Computed values

orthorhombic GaAl₅As₆ (space group No. 25), arsenic-site selenium (site 3 of 4), 8.33% Se-doped; PBE; a-axis length: 4.062 Å; b: 12.32 Å; c-axis lattice parameter: 5.728 Å; average distance from the dopant site to its 4 nearest neighbors: 2.580 Å; ΔV/V (per-atom volumes): 1.281 %
trigonal ordered Sn₁.₅Ge₀.₅C (space group No. 156); PBE; electronic DOS in a window of about ±0.4 eV centered on the Fermi energy: 0.200 states/eV per atom
tetragonal Na₃BiO₄ (space group No. 121), (100) facet, 7.9 Å thick layer; LDA; calculated energy gap: 0.68 eV [experiment: bulk Na3BiO4 (monoclinic, P2/c): band gap = 2.61 eV (powder)]
tetragonal CoSn₂ (cobalt distannide) (space group No. 140), neutral cobalt vacancy defect, 24-atom supercell, Sn-rich conditions; PET-OMat-S (machine-learned potential); defect formation enthalpy ΔHf: 0.29 eV